{"compound": "monoclinic InGaO3", "space_group": "C2/m", "method": "r²SCAN", "volume per atom [Å³/atom]": 12.3, "measured": "InGaO3 (P63/mmc): volume 11.42 Å³/atom (diffraction)"}